{"formula": "SrCu4Sn2", "sg": "I4/mcm", "xc": "r²SCAN+SOC", "calculated band gap [eV]": 0.0}
{"formula": "CoMg4", "sg": "#15", "case": "point defect Fe_Co, 1 in 6", "xc": "r2SCAN", "density of states within about 0.4 eV of the Fermi energy [states/eV per atom]": 0.405, "spin polarization around the Fermi energy [%]": -18.00, "total spin magnetic moment of the cell [μB]": 8.8, "largest on-site spin moment [μB]": 2.668}
{"formula": "AlSbTeZn", "sg": "#160", "case": "(11-20) face, 4.3 Å film", "xc": "PET-OMAD-S (machine-learned potential)", "surface formation energy [J/m2]": 0.4}
{"formula": "ClFHfO6P2", "sg": "#156", "xc": "SCAN+rVV10", "remark": "doubtful", "electron effective mass m* [m_0]": 1.04}
{"formula": "kesterite Cu2ZnGeS4", "sg": "I-4", "case": "Mn substituting for Cu (site 1 of 2), 1 in 8", "xc": "r2SCAN", "remark": "doubtful: the moment doesn't fit the electron count, so bands are partly filled on this k-mesh", "total spin magnetic moment of the cell [μB]": 4.371, "largest on-site spin moment [μB]": 4.176}
{"formula": "BaRuCoO5", "sg": "C2/c", "case": "neutral Ba vacancy, 32-atom cell", "xc": "GAM", "remark": "doubtful: the moment doesn't fit the electron count, so bands are partly filled on this k-mesh", "total spin magnetic moment of the cell [μB]": 16.18, "largest on-site spin moment [μB]": 2.720}
{"formula": "Ga3In2Mg3", "sg": "#12", "xc": "PBEsol", "lattice parameter a [Å]": 6.035, "lattice parameter b [Å]": 17.82, "unit-cell edge length c [Å]": 4.190, "D_calc [g cm⁻³]": 5.236, "mean nearest-neighbour distance [Å]": 2.959, "average distance from In to its 12 nearest neighbors [Å]": 3.140}
{"formula": "YPt2GaSi", "sg": "P4/nmm", "case": "(100) surface, 4.1 Å film", "xc": "PBEsol", "WF [eV]": 4.0}
{"formula": "Pt3Ru4", "sg": "#139", "case": "(110) face, 9.5 Å film", "xc": "PBEsol", "surface formation energy [J/m2]": 3.0}
{"formula": "C3Hf2Zr", "sg": "#12", "xc": "HSEsol", "density of states within about 0.4 eV of the Fermi energy [states/eV per atom]": 0.105}
{"formula": "MgTi5Ni6", "sg": "C2/m", "xc": "HISS", "density of states within about 0.4 eV of the Fermi energy [states/eV per atom]": 0.527}
{"formula": "Bi2Po2Se", "sg": "#166", "case": "neutral point defect Po_Se, 35-atom cell", "xc": "r²SCAN+D3(BJ)", "average outward breathing displacement of the defect's nearest neighbours [Å]": 0.126, "max. displacement of host atoms [Å]": 0.129}
{"formula": "As2O3 (arsenic(III) oxide)", "sg": "#4", "experimental value": "As2O3 (P21/c): volume = 16.56 Å³/atom (diffraction)", "xc": "r²SCAN+D3(BJ)-ATM", "volume per atom [Å³/atom]": 16}
{"formula": "HfS6TaZr", "sg": "#8", "case": "atomically thin sheet, 2 layers", "xc": "r²SCAN+D3(BJ)", "mean nearest-neighbour distance [Å]": 2.496, "distance between the outermost atomic planes [Å]": 8.886, "average interlayer spacing [Å]": 5.901}
{"formula": "O6Sr2TaZr", "sg": "#225", "xc": "PBEsol", "formation energy from the elements [eV atom⁻¹]": -3.1}
{"formula": "hexagonal WSi2", "sg": "P6222", "case": "Co substituting for Si, 1 in 18", "xc": "r2SCAN", "energy of substitution [eV]": 0.4}